{"compound": "rock-salt ZnO", "space_group": "Fm-3m", "method": "r²SCANh", "calculated energy band gap [eV]": 2.54, "experiment": "ZnO (P63mc): band gap = 3.2 eV (300 K)"}
{"compound": "CuBSe2", "space_group": "Pna21", "method": "HSE06+D3", "calculated energy band gap [eV]": 2.67}
{"compound": "monoclinic ordered Rb0.5K0.5CuTe", "space_group": "No. 10", "method": "HSE06 with spin-orbit coupling", "calculated energy band gap [eV]": 1.31}
{"compound": "monoclinic LiWO3", "space_group": "No. 14", "method": "HSE06", "calculated energy band gap [eV]": 1.88}
{"compound": "orthorhombic K2NaInSb2", "space_group": "No. 72", "method": "DD-r²SCANH with spin-orbit coupling", "calculated energy band gap [eV]": 1.27}
{"compound": "orthorhombic Sn2TeI2", "space_group": "No. 62", "method": "HSE06", "calculated energy band gap [eV]": 1.65}
{"compound": "Li3TaPd3S4", "space_group": "P-43m", "method": "HSE06 with spin-orbit coupling", "calculated energy band gap [eV]": 1.39}
{"compound": "monoclinic Ba2Pt2Al", "space_group": "No. 15", "method": "r2SCAN", "calculated energy band gap [eV]": 0.00}
{"compound": "paramontroseite VO2", "method": "r2SCAN", "calculated energy band gap [eV]": 0.34, "experiment": "VO2 (monoclinic): band gap = 0.6 eV (semiconducting phase, approximate value)"}
{"compound": "CsKAgSeCl", "space_group": "Cmc21", "method": "r²SCAN+rVV10", "calculated energy band gap [eV]": 0.94}
{"compound": "hexagonal Sr10(O2)(PO4)6", "space_group": "No. 174", "method": "HSE06", "calculated energy band gap [eV]": 4.20}
{"compound": "monoclinic V2O5", "space_group": "No. 11", "method": "r²SCAN+rVV10", "calculated energy band gap [eV]": 2.01, "experiment": "V2O5 (orthorhombic alpha-V2O5, Pmmn): optical gap = 2.47 eV (powder, UV-Vis absorption)"}
{"compound": "cubic Mg2Ti3Nb4N9", "space_group": "No. 225", "method": "r2SCAN", "calculated energy band gap [eV]": 0.00}
{"compound": "cubic Hg3Te2Br2", "space_group": "No. 199", "method": "DD-RSH-CAM with spin-orbit coupling", "calculated energy band gap [eV]": 2.94, "experiment": "band gap = 2.7 eV (cubic)"}
{"compound": "Na4BiNb3O12", "space_group": "R-3", "method": "HSE06", "calculated energy band gap [eV]": 3.75}
{"compound": "AuScS2", "space_group": "R-3m", "method": "HSE06", "calculated energy band gap [eV]": 2.15}
{"compound": "BaSr3Bi2O", "space_group": "I4mm", "method": "HSE06", "calculated energy band gap [eV]": 1.25}
{"compound": "triclinic SrCeGd11Cu3O24", "space_group": "No. 1", "method": "HSE06", "calculated energy band gap [eV]": 2.41}
{"compound": "NiPtO3", "space_group": "P-1", "method": "r²SCAN+U", "calculated energy band gap [eV]": 1.67}
{"compound": "cubic CaMgNiH4", "space_group": "No. 198", "method": "HSE06", "calculated energy band gap [eV]": 2.86}
{"compound": "1:2 ordered perovskite Ba3NiNb2O9", "method": "HSE06", "calculated energy band gap [eV]": 4.29}
{"compound": "orthorhombic RaCu2TiS4", "space_group": "No. 17", "method": "HSE06", "calculated energy band gap [eV]": 2.31}
{"compound": "cubic PbBe4TiO7", "space_group": "No. 216", "method": "an optimally tuned hybrid with spin-orbit coupling", "calculated energy band gap [eV]": 4.55}
{"compound": "monoclinic GdCu8Mg3AlSi3Te4Se12", "space_group": "No. 6", "method": "HSE06", "calculated energy band gap [eV]": 1.77}